DFT results

Cr2N (space group P-31m, No. 162) / MACE-MPA-0 (a learned potential that was trained on PBE), at its own relaxed structure and not DFT's / ΔHf: -0.39 eV per atom [experiment: formation enthalpy = -129 kJ/mol]
zincblende HgSe / PBE+D3 / ΔHf: -0.17 eV per atom [experiment: formation enthalpy = -59.413 kJ/mol, or -0.30789 eV/atom (sphalerite, 298 K)]
Cs2NaBiCl6 (space group Fm-3m, No. 225) / r²SCAN / ΔHf: -1.87 eV per atom
Sr2CuO2Br2 (space group I4/mmm) / LDA / ΔHf: -2.15 eV per atom
orthorhombic CsPbBr3 / rev-vdW-DF2 (remark: it relaxed far from the starting structure) / ΔHf: -1.33 eV per atom
Tl2Te3 (space group Cc, No. 9) / rVV10 / ΔHf: -0.14 eV per atom [experiment: Tl2Te3 (C2/c): formation enthalpy = -90.2 kJ/mol, or -0.187 eV per atom (at 298 K, by electromotive force measurements)]
Heusler Ni2TiIn / revPBE / ΔHf: -0.33 eV per atom [experiment: formation enthalpy = -114 kJ/mol (by high-temperature direct reaction calorimetry)]
phenacite-type Li2MoO4 / optB86b-vdW / ΔHf: -2.29 eV per atom [experiment: formation enthalpy = -1520 kJ/mol (298.15 K, National Bureau of Standards evaluation of thermochemical measurements)]